Computed values

At the DFT (r2SCAN) level, rhombohedral Lu3HfZn2Al6 (R3m) shows a volume of 18.2 Å³/atom. At the DFT (r2SCAN) level, monoclinic Sn4Ge2S3Te3 (P2/m) (at 1.5 gigapascals) shows a volume of 26.4 Å³/atom. According to DFT (r2SCAN), monoclinic Co3Cu7 (C2/m) (remark: doubtful: it includes the strain energy of another functional's geometry) has an energy of formation of 0.15 eV/atom. At the hybrid DFT (HSE06) level, monoclinic CsK2Au3C6 (C2/m) shows a volume of 26.7 Å³/atom. According to DFT (PBEsol), InAlPBi (P3m1) (on the lattice of InAlPSb) has a shear modulus (Hill average) of 23.69 GPa, a Young's modulus (Hill average) of 63.23 GPa, an elastic constant C11 of 99.45 GPa, an elastic constant C12 of 52.02 GPa, an elastic constant C13 of 37.41 GPa and an elastic constant C33 of 121.4 GPa. At the DFT (PBEsol) level, Ba2Cu4Sn2SeS5Te2 (P1) (remark: doubtful) shows a mean electron mass of 0.78 m_e. At the DFT (PBEsol) level, tetragonal V3Cr5 (P4/mmm) (+1% biaxial strain parallel to (110)) shows a volume of 11.9 Å³/atom. According to hybrid DFT (HSE06), tetragonal ordered Ba0.5Sr0.5AuSCl (P4mm) has a computed smallest direct gap of 1.748 eV. According to rMS-RPBEl, rock salt stannous selenide (+2.25% biaxial strain parallel to (111)) has an energy relative to the unstrained cell of 6.401 meV/atom and a mean in-plane stress, positive in tension of 1.669 GPa. According to HLE16, Cs3Tl2GaO6 (C2/m) (+1.5% biaxial strain in the (010) plane, other dimensions held) has a computed band gap of 1.73 eV. At the r2SCAN+D3(BJ) level, tetragonal CClN (I4mm) shows a volume of 23.4 Å³/atom. Measurements on CClN (Pmmn) find a volume of 21.63 Å³/atom (diffraction). According to DFT (r2SCAN), monoclinic HfPdNi2Si4 (Pm) (-1.2% axial strain in the [001] direction) (remark: doubtful: it relaxed to a cell whose proportions differ from the given one's by over 8%) has a volume of 13.7 Å³/atom. According to PET-OMat-S (machine-learned potential), Mo5Al2C2N (R-3m) has a lowest optical phonon at the zone centre (negative if imaginary) of 57.95 cm⁻¹. At the HISS level, orthorhombic TaSe5 (Cmcm) (at 4.5 gigapascals) shows a density of states within about 0.4 eV of the Fermi level of 0.241 states/eV per atom. At the rev-vdW-DF2 level, trigonal HfSn3S6Se2 (P3m1) (-3% biaxial strain parallel to (10-10)) shows an energy relative to the unstrained cell of 12.17 meV/atom and a mean in-plane stress, positive in tension of -2.790 GPa. At the MS0 level, anatase (titanium(IV) oxide) (-1.5% axial strain in the [100] direction) shows an onset of strong absorption (10 per μm) of 3.479 eV, a reflectance at 589 nm of 19.38 %, a refractive index at 589 nm of 2.572, an extinction coefficient at 589 nm of 0.000, a refractive index at 193 nm of 1.939 and an extinction coefficient at 193 nm of 1.083. Experiment gives unstrained TiO2 (anatase, I41/amd) a refractive index of 2.52 (mean index).